Computed values

Task: estimate the PBE result for L10 NiCu in P4/mmm (remark: doubtful).
Answer: average DOS within approximately ±0.2 eV of the Fermi level 1.117 states/eV per atom

Q: What does PET-OMat-S (machine-learned potential) give for TiCo in Pm-3m (-3% biaxial strain in the (001) plane) (remark: not the ground state)?
A: The volume per atom is 13 Å³/atom.

Q: What does r2SCAN give for a sheet of CdI₂ (biaxially strained in plane by +1%)?
A: The hole effective mass (harmonic mean over directions) is 0.663 mₑ, the E_strained − E_unstrained is 1.117 meV per atom and the average in-plane stress σ2D (+ tensile, − compressive) is 0.356 N/m.

Q: What does LAK give for MnFeGe in P63/mmc (+0.5% biaxial strain in the (0001) plane)?
A: The average DOS within approximately ±0.2 eV of the Fermi level is 0.945 states/eV per atom, the spin polarisation in the vicinity of the Fermi level is -67.41 % and the largest single-site spin moment (m_max) is 3.361 μB.

Q: What does HSE06@PBE give for ZrGe₂SiO₈ in C2 (+3% isotropic strain within the (001) plane)?
A: The calculated VBM–CBM gap is 6.3 eV.

Q: What does rigid-ion Morse (force field) give for ordered Zr₀.₅Ti₀.₅O₂ in I4̄m2 (-2% isotropic strain within the (001) plane)?
A: The E_strained − E_unstrained is 13.52 meV per atom and the mean biaxial stress (tension positive) is -8.459 GPa.

Q: What does PET-OMAD-S (machine-learned potential) give for ZrTaWSi₆ in P2?
A: The lowest q = 0 optical phonon frequency ν_opt (minus sign if imaginary) is 119.8 cm-1.

Task: estimate the optB86b-vdW result for a sheet of Ta₃SnS₈ (cell parameters taken from Ti₃SnS₈).
Answer: workfunction 5.2 eV

Task: estimate the r2SCAN result for CoNi2Cu in P2/m.
Answer: average DOS within approximately ±0.2 eV of the Fermi level 0.890 states/eV per atom, mean Fermi speed 3.225 10⁵ m/s, spin polarisation in the vicinity of the Fermi level -66.71 % and largest single-site spin moment (m_max) 1.930 μB

Q: What does PET-OMat-S (machine-learned potential) give for Fe6Co5Ni in Cmmm (remark: without LO-TO splitting)?
A: The highest phonon wavenumber at q = 0 (without LO–TO splitting) is 289 cm-1.

Task: estimate the PW91 result for NbWMoNi in F4̄3m.
Answer: average DOS within approximately ±0.2 eV of the Fermi level 1.240 states/eV per atom and mean Fermi speed 2.588 10⁵ m/s

Q: What does r²SCAN+D3(BJ) give for Zn₃S₂Se in P6₃mc (remark: doubtful: it includes the strain energy of another functional's geometry)?
A: The formation energy per atom is -1.0 eV atom⁻¹.

Task: estimate the PBE result for MnPtCuNi₅ in Pmmm.
Answer: average DOS within approximately ±0.2 eV of the Fermi level 1.329 states/eV per atom, spin polarisation in the vicinity of the Fermi level -29.87 % and largest single-site spin moment (m_max) 3.180 μB

Q: What does r2SCAN give for HfWO₅ in I4mm (remark: doubtful)?
A: The hole effective mass (harmonic mean over directions) is 1.615 mₑ.

Task: estimate the PBEsol result for GaNbCGe in R3m.
Answer: average DOS within approximately ±0.2 eV of the Fermi level 0.564 states/eV per atom and mean Fermi speed 3.982 10⁵ m/s

Q: What does r²SCAN+D3(BJ) give for ordered BiSI₀.₅Cl₀.₅ in Pmn2₁?
A: The volume per atom is 28 Å³/atom.

Task: estimate the r2SCAN result for ordered InSb₀.₇₅P₀.₂₅ in P4̄3m.
Answer: K0 49 GPa

Task: estimate the LDA result for Ti₂InN MAX phase (-1.5% axial strain in the [0001] direction).
Answer: average transverse strain 0.714 %

Task: estimate the LDA result for Be₃Ga in P6̄m2.
Answer: average DOS within approximately ±0.2 eV of the Fermi level 0.187 states/eV per atom

Q: What does WC give for V₆AlSb in Pm3̄ (cell parameters taken from Nb₆AlSb)?
A: The average DOS within approximately ±0.2 eV of the Fermi level is 1.617 states/eV per atom.

Task: estimate the PBE result for Y₂ScTiO₆ in I4/m.
Answer: magnetic moment 0.1 μB per atom

Q: What does PBE give for Y₃Sc₂AlN₆ in P3m1?
A: The formation energy per atom is -1.6 eV atom⁻¹.

Task: estimate the PBEsol result for RbScNb₂O₆ in I4̄2m.
Answer: volume per atom 12 Å³/atom

Task: estimate the PBE result for ordered PtNiGa₁.₅Al₁.₅ in Pm (+3% (001) biaxial strain, out-of-plane dimension fixed).
Answer: mean nearest-neighbour distance 2.527 Å, shortest center-to-vertex distance in the Ni coordination polyhedron 2.467 Å and longest Ni–X distance (X = first-shell neighbor) 2.962 Å

Task: estimate the PBE result for alpha-Zn₃P₂ in P4₂/nmc (-1% axial strain in the [110] direction) (remark: doubtful: the gap is so narrow that the bands may be inverted).
Answer: electron effective mass m* 0.15 mₑ

Task: estimate the r2SCAN result for ordered In₀.₅Al₀.₅P₀.₅Sb₀.₅ in R3m.
Answer: average DOS within approximately ±0.2 eV of the Fermi level 0.028 states/eV per atom

Task: estimate the WC result for HfWS₅ in I4mm (at 1 GPa).
Answer: average DOS within approximately ±0.2 eV of the Fermi level 0.469 states/eV per atom

In experiments on Cu (Fm-3m), the volume is 11.81 Å³/atom (diffraction).
Q: What does PBE give for 4H-Cu in P63/mmc?
A: The volume per atom is 12 Å³/atom.

Q: What does r2SCAN give for a sheet of SiP (biaxially strained in plane by -1%)?
A: The mean nearest-neighbour distance is 2.254 Å, the thickness t measured between outermost atomic centres is 4.710 Å, the shortest center-to-vertex distance in the Si coordination polyhedron is 2.251 Å and the longest Si–X distance (X = first-shell neighbor) is 2.348 Å.

Task: estimate the PBEsol result for LiScMn₂O₄ in Pmmm.
Answer: magnetic moment 0.0 μB per atom

Task: estimate the GFN1-xTB (tight binding) result for SnSi5Ge6 in C2.
Answer: volume per atom 24 Å³/atom

Q: What does PBEsol+SOC give for Ta₃Ge₅ in Pmmm?
A: The average DOS within approximately ±0.2 eV of the Fermi level is 0.492 states/eV per atom.